DFT results

PBE+D3(BJ) run on AsPTe3 (C2/m), 2D form, thickness of 2 layers finished: ionization potential = 4.42 eV
LDA run on CsGaSe3(010) (P21/c), 19.2-Å-thick slab finished: ionization potential = 4.50 eV
LDA run on Na4MgTe2Cl2 (I4/mmm) finished: Debye temperature from elastic constants = 261.7 K
PBEsol run on Pt2Al3(10-10) (P-3m1), 14.6-Å-thick slab finished: electronic DOS in a window of about ±0.2 eV centered on the Fermi energy = 0.247 states/eV per atom
PBE run on ZrS2(001) (P21/c), 9.3-Å-thick slab finished: electron affinity = 4.36 eV
SCAN run on PtNiAl3 (P3m1), Mn incorporated on the Ni sublattice, substitution level 1/6 finished: electronic DOS in a window of about ±0.4 eV centered on the Fermi energy = 0.270 states/eV per atom, spin polarization near E_F = -16.99 %, total magnetic moment per cell = 3.324 μB, maximum local spin moment = 3.313 μB
PET-MAD-S 1.6 (machine-learned potential) run on Mo2Re2SeS7, 2D form finished: mixing enthalpy ΔH_mix with respect to MoReS4 and MoReSe4 in the same 2D structure = -3.954 meV atom⁻¹
r2SCAN run on Sc2GaN3 (Immm), (010) surface, 8.9 Å film finished: electron affinity = 2.82 eV
PBEsol run on Ti2HfCN2 (Cm), neutral missing N atom (next to 3 Hf and 3 Ti), -1.5% biaxial strain in the (11-20) plane, 24-atom supercell finished: avg. 1NN radial relaxation around the defect (+ outward, − inward) = 0.051 Å, displacement d_max of the most displaced host atom = 0.086 Å
PBE run on KZnP (P63/mmc), -1% biaxial strain in the (0001) plane finished: theoretical largest spacing between adjacent energy levels near the Fermi level = 0.856 eV, theoretical energy of the lowest unoccupied state relative to the highest occupied state = 0.856 eV
PBE run on Ta4SiC3 (Pm-3m) finished: calculated density = 12.92 g cm⁻³, mean nearest-neighbour distance = 2.330 Å, a = 4.661 Å, average distance between C and its 6 nearest neighbours = 2.330 Å, average distance between Si and its 6 nearest neighbours = 2.330 Å
AM05 run on ullmannite-type PdSbSe, neutral Pd antisite on the Se site, cell size N_atoms = 24 finished: electronic DOS in a window of about ±0.4 eV centered on the Fermi energy = 0.418 states/eV per atom
r2SCAN run on Mg2Zn4S3Te3 (Cm) finished: formation energy = -0.89 eV per atom
PBE run on corundum-type In2O3(0001), 7.3-Å-thick slab finished: electron affinity = 5.12 eV [lab value: In2O3 (Ia-3): electron affinity 4.3 eV]
MACE-MPA-0 (machine-learned potential) run on ZrP2(010) (Pnma), 7.0-Å-thick slab finished: surface energy per unit area = 1.29 J/m2
PBE run on KAuF4 (I4/mcm), Cl incorporated on the F sublattice, substitution level 1/16 finished: a = 6.341 Å, unit cell dimension c = 11.58 Å, mean dopant–nearest-neighbour distance = 2.251 Å, atomic volume change ΔΩ/Ω_0 = 4.633 %
PBE run on anatase-type SnO2 (I41/amd), Nb incorporated on the Sn sublattice, substitution level 1/10 finished: a = 4.040 Å, unit cell dimension c = 10.59 Å, mean dopant-site bond length (CN = 6) = 2.018 Å, atomic volume change ΔΩ/Ω_0 = 1.240 %
HSE06 run on In2SeS (Pm), 2D form, layer number N = 1 finished: theoretical direct gap E_g,dir = 2.663 eV
PBE run on AlBN2(010) (Pmc21), 5.0-Å-thick slab finished: ionization potential = 6.11 eV
PBE run on Re7B3 (P63mc), neutral interstitial O, supercell of 40 atoms, under rhenium-rich conditions finished: defect formation energy = 1.75 eV
LDA run on AgAl5 (P2/m), Ti incorporated on the Al sublattice (next to 1 Ag and 11 Al), substitution level 1/30 (remark: doubtful) finished: ΔE_sub = -0.92 eV
PBE run on Si5GeN8 (I-4) finished: ε_s = 9.8
r2SCAN run on Cd2Zn4S3Te2Se (Cm) finished: formation energy = -0.71 eV per atom
PBE run on In2PAs(11-20) (R3m), 6.4-Å-thick slab finished: ionization potential = 5.06 eV
r2SCAN+D3(BJ) run on Janus SnSSe (P3m1), 2D form, thickness of 2 layers (remark: doubtful) finished: ionization potential = 6.66 eV
PBE run on pyrite-type TiO2 (remark: doubtful: it includes the strain energy of another functional's geometry) finished: formation energy = -2.78 eV per atom [lab value: TiO2 (rutile, P42/mnm): formation enthalpy -945 kJ/mol, or -3.26 eV/atom (298 K)]
SevenNet-0 (machine-learned potential) run on KAgNa2Ti2O6 (C2) finished: formation energy = -2.22 eV per atom
r2SCAN run on TiAu4 (I4/m) (remark: doubtful) finished: electronic DOS in a window of about ±0.2 eV centered on the Fermi energy = 0.446 states/eV per atom
PBE run on Cu3Au-type Cu3Pd finished: volume = 12.9 Å^3/atom [lab value: volume 12.56 Å³/atom (diffraction)]
PBEsol run on MnFe6(100) (C2/m), 4.4-Å-thick slab finished: net magnetic moment μ = 2.51 μB per atom
r2SCAN run on MgMnMo2N4 (P-3m1), (11-20) surface, 5.7 Å film (remark: doubtful: it includes the strain energy of another functional's geometry) finished: surface energy per unit area = 2.75 J/m2
PBE run on antiperovskite MgCNi3, neutral missing C atom, cell size N_atoms = 35 finished: avg. 1NN radial relaxation around the defect (+ outward, − inward) = -0.064 Å, displacement d_max of the most displaced host atom = 0.090 Å